DFT results

According to r2SCAN meta-GGA, CeTiB4 (Cmmm, no. 65) has a net magnetic moment μ of 0.0 Bohr magnetons per atom.
At the r2SCAN+rVV10 level, Pb2GaCl7 (P21/m) shows a net magnetic moment μ of 0.0 Bohr magnetons per atom.
At the r2SCAN meta-GGA level, LuPt2 (Fd-3m) shows a net magnetic moment μ of 0.0 Bohr magnetons per atom.
At the r2SCAN+U+rVV10 level, Na2Fe3O6 (P-1, no. 2) shows a net magnetic moment μ of 0.0 Bohr magnetons per atom.
At the DFT (PBE) level, RbTl2LuF6 (P21/c, no. 14) shows a net magnetic moment μ of 0.0 Bohr magnetons per atom.
According to r2SCAN+rVV10, Mn2BiSb (P-3m1, no. 164) has a net magnetic moment μ of 1.9 Bohr magnetons per atom.
At the r2SCAN meta-GGA level, Ba2Cu5P7 (P-4m2, no. 115) shows a net magnetic moment μ of 0.0 Bohr magnetons per atom.
According to DFT (PBE), CsErCdTe3 (Cmcm, no. 63) (remark: 4f moments left out) has a net magnetic moment μ of 0.0 Bohr magnetons per atom.
According to r2SCAN+U, RbFe2V2O8 (P-1, no. 2) has a net magnetic moment μ of 0.0 Bohr magnetons per atom.
At the PBE0 level, HeSiO2 (P3121, no. 152) shows a net magnetic moment μ of 0.0 Bohr magnetons per atom.
According to r2SCAN meta-GGA, Li2ZnO2 (Pm) has a net magnetic moment μ of 0.0 Bohr magnetons per atom.
At the r2SCAN meta-GGA level, KAlSiS4 (I-4) shows a net magnetic moment μ of 0.0 Bohr magnetons per atom.
According to r2SCAN+rVV10, pyrite CoS2 has a net magnetic moment μ of 0.3 Bohr magnetons per atom. In experiments on it, the saturation moment per atom is 0.3 μB (cubic pyrite).
According to r2SCANh, RbAgO2 (Cmcm) has a net magnetic moment μ of 0.0 Bohr magnetons per atom.
At the r2SCAN+rVV10 level, Ni(ClO4)2 (R-3, no. 148) (remark: the magnetic order is undecided) shows a net magnetic moment μ of 0.2 Bohr magnetons per atom.
According to HSEsol, KSr3SiCl3 (Pm-3m, no. 221) has a net magnetic moment μ of 0.0 Bohr magnetons per atom.
According to r2SCAN+rVV10, K2NiBr6 (P4/mnc) has a net magnetic moment μ of 0.0 Bohr magnetons per atom.
According to r2SCAN meta-GGA, HfMnSi (Pnma, no. 62) has a net magnetic moment μ of 0.0 Bohr magnetons per atom.
According to r2SCAN meta-GGA, LiCr5S8 (C2/m) has a net magnetic moment μ of 0.0 Bohr magnetons per atom.
According to r2SCAN+D4, Bi3AlO6 (R3, no. 146) has a net magnetic moment μ of 0.0 Bohr magnetons per atom.
At the DFT (PBE) level, Rb2CuVS4 (Fddd, no. 70) shows a net magnetic moment μ of 0.0 Bohr magnetons per atom.
At the r2SCAN meta-GGA level, HfVCo (Cmcm, no. 63) shows a net magnetic moment μ of 0.0 Bohr magnetons per atom.
At the r2SCAN meta-GGA level, Hf9Nb3Re2 (P63/mmc, no. 194) shows a net magnetic moment μ of 0.0 Bohr magnetons per atom.
According to HSE06 hybrid DFT, guyanaite (CrO(OH)) (Pmn21, no. 31) has a net magnetic moment μ of 0.0 Bohr magnetons per atom.